Q: What does r2SCAN give for Pb$_3$SnTi$_2$O$_9$ [Cm]?
A: The hole effective mass (harmonic mean over directions) is 0.652 mₑ.

Q: What does PBEsol give for ScY2AlO6 [R3]?
A: The hole effective mass (harmonic mean over directions) is 1.706 mₑ.

Q: What does PBEsol give for ordered LaTa$_{0.5}$Nb$_{0.5}$O$_4$ [P2] (-1% strain applied along the [001] axis)?
A: The hole effective mass (harmonic mean over directions) is 1.820 mₑ, the strain-induced change in total energy is 0.833 meV/atom and the σ$_{uniaxial}$ (tensile > 0) is -1.799 GPa.

Task: estimate the rev-vdW-DF2 result for Ge2SbAlS5 [P3m1].
Answer: hole effective mass (harmonic mean over directions) 0.918 mₑ

Task: estimate the PBEsol result for rutile titania [P4$_2$/mnm].
Answer: hole effective mass (harmonic mean over directions) 2.898 mₑ, isotropic shear modulus μ (Hill approximation) 112.1 GPa, isotropic Young's modulus in the Voigt–Reuss–Hill (VRH) scheme 288.9 GPa, elastic stiffness constant C$_{11}$ 278.0 GPa and elastic stiffness constant C$_{12}$ 195.5 GPa
Measurements on it find a shear modulus of 109.48 GPa (rutile, single crystal, 298 K, Hill average from single-crystal constants, Brillouin scattering), a Young's modulus of 283 GPa (rutile, ceramic), a C11 of 271.43 GPa (rutile, single crystal, 298 K) and a C12 of 180.8 GPa (rutile, single crystal). Measurements on TiO2 (anatase, I41/amd) find a hole mass of 0.8 m_e.

Q: What does GFN1-xTB (tight binding) give for ordered W$_{0.75}$Mo$_{0.25}$S$_2$ [P$\bar{6}$m2] (at 6 GPa)?
A: The hole effective mass (harmonic mean over directions) is 0.536 mₑ.

Task: estimate the PBE result for Cs2SnCdI6 [P4/m] (-0.75% biaxial strain in the (100) plane).
Answer: hole effective mass (harmonic mean over directions) 0.296 mₑ, strain-induced change in total energy 0.448 meV/atom and average in-plane stress (tensile positive) -0.195 GPa

Task: estimate the PBE result for a sheet of Pt4SeS7 (+0.5% biaxial strain in its plane).
Answer: hole effective mass (harmonic mean over directions) 0.791 mₑ, strain-induced change in total energy 0.449 meV/atom and avg. in-plane σ$_{2D}$ (tension > 0) 0.521 N/m

Task: estimate the revTPSS result for MgZn$_2$O$_3$ [R3] (at 10 GPa).
Answer: hole effective mass (harmonic mean over directions) 0.718 mₑ

Task: estimate the PBEsol result for a freestanding sheet of ordered MoSe$_{0.5}$S$_{1.5}$ (uniaxial strain of +1.2% parallel to the shortest primitive vector) (remark: doubtful).
Answer: hole effective mass (harmonic mean over directions) 0.589 mₑ

Task: estimate the LDA result for 24R-silicon carbide [R3m] (+1.2% [0001]/[1$\bar{1}$00] shear strain).
Answer: hole effective mass (harmonic mean over directions) 0.710 mₑ, strain-induced change in total energy 0.756 meV/atom and τ 1.975 GPa
Measurements on unstrained SiC (phase not stated) find a hole mass of 1 m_e (mean value).

Q: What does LAK give for AlInO3 [R3c]?
A: The hole effective mass (harmonic mean over directions) is 2.901 mₑ.

Q: What does r2SCAN give for ordered In$_{0.75}$Al$_{0.25}$P [Pm] (same cell size and shape as In$_3$AlAs$_4$)?
A: The hole effective mass (harmonic mean over directions) is 0.202 mₑ.

Q: What does r2SCAN give for niobium(V) oxybromide [C2/m] (same cell size and shape as PaOBr$_3$)?
A: The hole effective mass (harmonic mean over directions) is 3.855 mₑ.

Q: What does PBEsol give for In3AlGa2N6 [P31m] (+1.5% uniaxial strain along [0001])?
A: The hole effective mass (harmonic mean over directions) is 0.219 mₑ, the strain-induced change in total energy is 2.499 meV/atom and the σ$_{uniaxial}$ (tensile > 0) is 4.042 GPa.

Q: What does PBEsol give for Ba$_2$LiScO$_4$ [P4/mmm] ((001) plane strained biaxially by -1%)?
A: The hole effective mass (harmonic mean over directions) is 0.906 mₑ, the strain-induced change in total energy is 2.500 meV/atom and the average in-plane stress (tensile positive) is -2.220 GPa.

Q: What does PBE+D3(BJ) give for wurtzite aluminum nitride [P6$_3$mc] (-0.8% strain applied along the [11$\bar{2}$0] axis)?
A: The hole effective mass (harmonic mean over directions) is 0.623 mₑ, the strain-induced change in total energy is 0.643 meV/atom and the σ$_{uniaxial}$ (tensile > 0) is -2.497 GPa.

Task: estimate the optB88-vdW result for ordered Si$_{0.25}$Ge$_{0.75}$O$_2$ [C2] (+3% strain applied along the [100] axis).
Answer: hole effective mass (harmonic mean over directions) 2.829 mₑ

Q: What does LDA give for ordered YSc$_{0.5}$In$_{0.5}$N$_2$ [R3m]?
A: The hole effective mass (harmonic mean over directions) is 0.426 mₑ.

Task: estimate the PBE result for Sr10As5ClBr4 [R-3m].
Answer: hole effective mass (harmonic mean over directions) 0.577 mₑ

Task: estimate the r²SCAN+D4 result for a freestanding sheet of indium monosulfide (uniaxial strain of +0.8% in the sheet plane, transverse to the shortest primitive vector) (remark: doubtful).
Answer: hole effective mass (harmonic mean over directions) 3.496 mₑ

Q: What does PBE give for rhombohedral KNbO3 [R3m] (remark: doubtful)?
A: The hole effective mass (harmonic mean over directions) is 1.747 mₑ.

Q: What does SCAN give for Pb2SnHfO6 [R3m]?
A: The hole effective mass (harmonic mean over directions) is 0.853 mₑ.

Q: What does PBEsol give for GaAl2As3 [P3m1]?
A: The hole effective mass (harmonic mean over directions) is 0.185 mₑ.

Task: estimate the r2SCAN result for BaSiF6 [P2/m] (on the lattice of BaTiF6) (remark: doubtful).
Answer: hole effective mass (harmonic mean over directions) 8.266 mₑ

Q: What does PW91 give for ordered Ge$_{0.5}$Si$_{0.5}$O$_2$ [Cmmm] (at 6 GPa)?
A: The hole effective mass (harmonic mean over directions) is 1.296 mₑ.

Q: What does PBE give for CaHBO$_3$ [P2$_1$/c] (+2% equibiaxial strain in (001), other strain components zero) (remark: doubtful)?
A: The hole effective mass (harmonic mean over directions) is 3.211 mₑ.

Q: What does PBEsol give for LaTiNO$_2$ [I2$_1$2$_1$2$_1$] (remark: doubtful)?
A: The hole effective mass (harmonic mean over directions) is 0.857 mₑ.

Q: What does r2SCAN give for Hf3Ge3Si6N16 [P1]?
A: The hole effective mass (harmonic mean over directions) is 2.226 mₑ.

Q: What does PBE give for alpha-cesium lead tribromide (+1.5% equibiaxial strain in (001), other strain components zero)?
A: The hole effective mass (harmonic mean over directions) is 0.192 mₑ and the average in-plane stress (tensile positive) is 0.670 GPa.
When unstrained CsPbBr3 (Pnma) is measured, the hole mass is 0.24 m_e (single crystal, angle-resolved photoelectron spectroscopy).

Q: What does PBEsol give for Y2Sc2InN5 [R3m] (-2.25% uniaxial strain along [0001])?
A: The hole effective mass (harmonic mean over directions) is 0.632 mₑ, the strain-induced change in total energy is 6.600 meV/atom and the σ$_{uniaxial}$ (tensile > 0) is -7.061 GPa.

Task: estimate the PBE+U result for TiVO$_4$ [P2$_1$/m] ((100) plane strained biaxially by -1.5%) (remark: doubtful).
Answer: hole effective mass (harmonic mean over directions) 4.410 mₑ